First-principles data

Within GGA-PBEsol, NaCd2InSe3S in Cm is found to have a bulk modulus of 42 GPa. alpha-PbO2-type GeO2 in Pbcn (+4.5% shear strain between [010] and [100]) was studied in r²SCAN+D3(BJ)-ATM, where its theoretical bandgap equals 2.85 eV. As measured, unstrained GeO2 (rutile, P42/mnm) has a band gap of 4.68 eV (10 K, optical absorption). HfPtSi in F-43m (at 7.5 GPa) was studied in RS-DDH, where its theoretical bandgap equals 1.67 eV. Within r²SCAN, La4Pt3O8 in I4/mmm is found to have an atomic volume of 14.9 Å^3/atom. Within GGA-PBEsol, IrPt in P4/nmm is found to have a softest optical mode frequency at q = 0 (negative if unstable) of 89.32 cm⁻¹. MgMn2Au3 in P4/mmm was studied in GGA-PBEsol (remark: not the ground state; without LO-TO splitting), where its maximum zone-center phonon frequency (no LO-TO splitting) equals 249 cm⁻¹. Within HSE06+BSE, sinoite (disilicon dinitride oxide) is found to have a real part of the complex refractive index at 589 nm with excitonic effects of 1.919. When it is measured, the refractive index is 1.855 (sinoite, at 589 nm, greatest principal value). Within r²SCAN, Co2Sn3 in P-3m1 is found to have a softest optical mode frequency at q = 0 (negative if unstable) of 103.6 cm⁻¹.